Formula	Space group	System	Functional	Remark	Result	experiment
SrCaZr2O6	P4/mmm, no. 123	-	PBE	-	me* 0.50 m_e	-
HgF2	P4_2/mnm, no. 136	-	PBE0	-	calculated Eg (direct) 3.818 eV	-
NiAs-type CrTe	-	ε_biax = +1.2% in the (11-20) plane	PBE	-	average DOS within approximately ±0.2 eV of the Fermi level 0.701 states/eV per atom; degree of spin polarisation around EF 38.32 %; max. atomic spin moment ms 3.310 μ_B	unstrained CrTe (NiAs type, P63/mmc): ordered moment = 2.45 μB (for Cr)
ordered GaP0.5As0.5	P3m1, no. 156	-	PBE+D4	-	average volume per atom 21.5 A^3/atom	-
hexagonal BN	-	uniaxial strain ε = +2% along [11-20]	LDA	-	energy relative to the unstrained structure 9.087 meV atom⁻¹; σ_uniaxial (tensile > 0) 16.49 GPa	-
TiO2(B)	-	-	AM05	-	average volume per atom 11.9 A^3/atom	TiO2 (P42/mnm): volume = 10.39 Å³/atom (300 K, diffraction)
LaY2	P-6m2	-1.2% uniaxial strain along [11-20]	PBEsol	-	c 17.28 Å; crystal density 5.449 g/cm3; mean nearest-neighbour (NN) spacing 3.516 Å; shortest bond length from Y to its first coordination sphere 3.466 Å; d_max from Y to its first coordination shell 3.605 Å; mean transverse normal strain 0.298 %	-
SrLa4HgSe8	I-4	-	PBE+D3(BJ)	-	me* 0.20 m_e	-
LaNdH6	R-3m, no. 166	-	PBEsol	-	calculated band gap 0.00 eV	-
Ga5P2Bi3	Imm2, no. 44	-	PBE	-	d_max from Bi to its first coordination shell 2.796 Å	-
PbWS3Se	P3m1, no. 156	at 3 gigapascals	rev-vdW-DF2	-	average DOS within approximately ±0.2 eV of the Fermi level 0.615 states/eV per atom	-
HfNbAlC	P-6m2, no. 187	-	SCAN	doubtful: it includes the strain energy of another functional's geometry	energy per atom referenced to the P-3m1 atomic arrangement 4.069 meV atom⁻¹	-
AgRu	P-6m2	-	PET-OMat-S (machine-learned potential)	-	heat of formation 0.57 eV atom⁻¹	-
In2AlSb3	I-4m2, no. 119	-	PBE	-	average volume per atom 34.3 A^3/atom	-
VS2	-	sheet, -2.4% biaxial strain in its plane	PW91	-	avg. in-plane σ2D (tension > 0) -2.899 N/m	-
Hg2BiCl	R3m	-	PBE	-	a 4.977 Å; c 21.46 Å; crystal density 6.987 g/cm3; mean nearest-neighbour (NN) spacing 2.889 Å	-